Calculated properties

At the PET-OMat-S (machine-learned potential) level, Al2N4ScY [Pm, monoclinic] shows an E_f of -1.38 eV/atom.
According to r²SCAN, silica (SiO2) [C2, monoclinic] has a volume of 17.0 A^3/atom. In experiments on SiO2 (P3121), the volume is 12.62 Å³/atom (diffraction).